GW (G₀W₀@HSE06) run on KBe4As3 (space group P4/mmm, No. 123) finished: calculated band-gap energy = 1.36 eV
r²SCAN+D3(BJ) run on Ti3S4SeTe (space group P3m1, No. 156), at 4 GPa finished: calculated band-gap energy = 0.00 eV
r²SCAN+rVV10 run on PS2 (space group C2/m) finished: calculated band-gap energy = 1.03 eV
PBE0 run on SrZrO3 (space group Pnma), +1% biaxial strain in the (100) plane finished: calculated band-gap energy = 5.99 eV
HSEsol run on LuCr2AlO6 (space group R3), on the lattice of ScCr2AlO6 finished: calculated band-gap energy = 4.26 eV
optB88-vdW run on Ag2B2S3Se (space group C2, No. 5), C2 order with 46% unlike pairs (remark: doubtful: a label or description may not fit the structure that was computed) finished: calculated band-gap energy = 1.99 eV
SCAN run on V6CrGe (space group Pm-3, No. 200) finished: calculated band-gap energy = 0.00 eV
r²SCANh run on BaPdO3 (space group P63mc, No. 186) finished: calculated band-gap energy = 2.99 eV
r²SCAN+rVV10 run on Sb4Se3Te3 (space group R-3m, No. 166) (remark: doubtful: the gap is so narrow that the bands may be crossed or inverted) finished: calculated band-gap energy = 0.08 eV; vs observed: Sb2Se1.5Te1.5 (alloy): optical gap = 0.09 eV (optical properties)
SCAN run on WTeO6 (space group P-3) finished: calculated band-gap energy = 2.02 eV
r2SCAN run on C52H32N6 (space group P-1, No. 2), at 0.5 GPa finished: calculated band-gap energy = 1.58 eV
HSE06 run on anti-NiAs-type niobium(III) nitride, -1.5% uniaxial strain along [11-20] finished: calculated band-gap energy = 0.00 eV; vs observed: unstrained NbN (phase not stated): band gap = 0 eV (a metal, no gap)
PBEsol run on BaSr3Au4Sn4 (space group C2/m) finished: calculated band-gap energy = 0.00 eV
HSE06+D3 run on C4S6 (space group P21/c, No. 14), -2% biaxial strain in the (010) plane finished: calculated band-gap energy = 2.54 eV
r2SCAN run on epsilon-Cu3Sn (space group Pmmn, No. 59), +2.4% uniaxial strain along [010], other dimensions held finished: calculated band-gap energy = 0.00 eV; vs observed: unstrained Cu3Sn (phase not stated): band gap = 0 eV (a metal, no gap)
PBEsol run on Sc4In3Te (space group Cmmm, No. 65), on the lattice of Sc4Bi3Te finished: calculated band-gap energy = 0.00 eV
HSE06 run on Sn4S6SeTe (space group P3m1, No. 156) finished: calculated band-gap energy = 0.00 eV
HSE06 run on Li2AgF3 (space group P-3m1, No. 164), at 1.5 GPa finished: calculated band-gap energy = 3.93 eV
GW (G₀W₀@r²SCAN) run on Ga5Al3Te3Se5 (space group P3m1, No. 156), at 0.5 GPa finished: calculated band-gap energy = 1.41 eV
HSE06 run on rhombohedral bismuth iron oxide (space group R3c, No. 161) finished: calculated band-gap energy = 3.21 eV
PBE0 run on β-trilithium tantalate (space group C2/c, No. 15), at 10 GPa finished: calculated band-gap energy = 6.81 eV; vs observed: Li3TaO4 (C2/c) at ambient pressure: smallest direct gap = 4.85 eV (diffuse reflectance)
r2SCAN run on Ca4Ti3O10 (space group I4/mmm, No. 139) finished: calculated band-gap energy = 2.30 eV
HSE06 run on Cu2CdHfSe2Te2 (space group Fmm2, No. 42), on the lattice of Cu2CdTiSe2Te2 finished: calculated band-gap energy = 1.55 eV
GW (G₀W₀@r²SCAN) run on MnC18N5H16O4 (space group P-1, No. 2), +3% uniaxial strain along [001] finished: calculated band-gap energy = 3.40 eV
HSE12s run on PbMgSe2 (space group Pmmn, No. 59), +4.5% shear strain between [010] and [100] finished: calculated band-gap energy = 1.48 eV
r2SCAN run on CaLa2Ag6 (space group P6/mmm, No. 191), -2.4% uniaxial strain along [11-20] finished: calculated band-gap energy = 0.00 eV
HSE06 run on Zr3TiSe8 (space group Cmmm), -1.5% uniaxial strain along [010] finished: calculated band-gap energy = 0.46 eV
CAM-B3LYP+SOC run on C4H6N2Te2Ge (space group Pmmn, No. 59), at 3 GPa finished: calculated band-gap energy = 5.57 eV
AM05 run on ZrTe (zirconium monotelluride) (space group P-6m2, No. 187), +3% uniaxial strain along [1-100], other dimensions held finished: calculated band-gap energy = 0.00 eV
LDA run on Ga5Al3Se7S (space group P3m1, No. 156), at 2 GPa finished: calculated band-gap energy = 0.78 eV
LDA run on BaMgAgGa (space group R3m, No. 160), +2.4% uniaxial strain along [0001] finished: calculated band-gap energy = 0.00 eV
DD-RSH-CAM run on C30H32N2O2 (space group P-1, No. 2) finished: calculated band-gap energy = 2.23 eV